According to GGA-PBE, Pu2C3-type La<sub>2</sub>C<sub>3</sub> (-0.8% biaxial strain in the (001) plane) has a computed electronic band gap of 0.00 eV. Experiment gives unstrained La2C3 (I-43d) a band gap of 0 eV (a metal, no gap).
At the LDA level, ScGaN2 [R-3m] shows a computed electronic band gap of 1.30 eV.